Calculated properties

DFT-PBEsol predicts that Fe3 Mn2(001) surface (C2/m) (4.4 Å film) has a net magnetization of 2.5 μB/atom.
PET-OMat-S (machine-learned potential) gives a neutral La vacancy in LaIn2N3 (P-3m1) (24-atom cell, from the pure elements) an energy of formation of 6.4 eV.
DFT-PBEsol gives a neutral Se_Mn center in Mn2 S1 Se1 (R-3m) (28-atom cell) a mean outward relaxation of the nearest neighbours around the defect of 0.579 angstrom and a maximum change in position of a host atom of 0.712 angstrom.
DFT-PBE gives the (110) surface of Sc4GaN5 (C2/m) (5.9 Å film) a valence band maximum below the vacuum level of 3.4 eV.
DFT-PBEsol predicts that a Sb_As center in As2 F12 K1 Rb1 (P-1) (1 in 4) (remark: doubtful) has a substitution energy E_sub of -0.7 eV.
DFT-PBEsol gives Co2 Fe5(110) surface (C2/m) (3.8 Å film) a ⟨d_NN⟩ of 2.317 angstrom, a height difference between the highest and lowest nuclei in the film of 2.943 angstrom and a minimum atomic pair distance r_min of 2.261 angstrom.
DFT-PBEsol predicts that the (0001) surface of GdCl3 (P63/m) (8.1 Å film) has a largest atomic spin magnetic moment of 6.781 μB.
r2SCAN+D3(BJ) predicts that Al1 In4 P5 (I-4) has a calculated maximum gap around the Fermi energy of 1.624 eV and a calculated ε(lowest unoccupied) − ε(highest occupied) of 1.624 eV. When Al0.2In0.8P (P63mc) is measured, the band gap is 1.8 eV (nanostructure, 300 K, broad cathodoluminescence peak assigned to the shell).
DFT-PBEsol predicts that Gd1 N1(001) surface (Fm-3m) (12.2 Å film) (remark: doubtful) has a density of electronic states g(E) within roughly 0.2 eV on either side of the Fermi level of 0.032 states/eV per atom and a degree of spin polarisation around E_F of 60.85 %.
PBE+D4 predicts that beta-Ag2Te(001) surface (P2_1/c) (3.8 Å film) (remark: doubtful: it includes the strain energy of another functional's geometry) has a γ_surf of 0.8 J/m2.
PBEsol+D3 gives an isolated sheet of Bi2 Sb4 Te9 (C2/m) (1 layer) a calculated band gap of 0.8 eV.
DFT (LDA) predicts that an isolated sheet of Ge2 S1 Se1 (P2_1/m) (3 layers) has a valence band maximum below the vacuum level of 4.9 eV. When Ge2 S1 Se1 (alloy, Pnma) is measured, the ionisation energy is 5.6 eV (XPS).
rev-vdW-DF2 predicts that an isolated sheet of r-BN (1 layer) has a calculated direct gap E_g,dir of 4.690 eV. As measured, BN (hexagonal (layered), P63/mmc) has a smallest direct gap of 6.42 eV (film, 300 K, photocurrent excitation spectroscopy).
DFT-PBE predicts that Ba3 O9 Ti1 Zr2 (P-3m1) has a calculated band gap of 2.5 eV.
DFT-PBE gives a neutral Tl_Ga center in a sheet of Ga1 S1 Se1 Tl1 (36-atom cell) a distance between the outermost atomic planes of 5.459 angstrom, a mean outward relaxation of the nearest neighbours around the defect of 0.531 angstrom and a maximum change in position of a host atom of 1.504 angstrom.
DFT-PBEsol gives a neutral V_O center (next to 3 Ga and 1 Mg) in inverse spinel MgGa2O4 (Imma) (28-atom cell, from the pure elements) an energy of formation of 5.0 eV.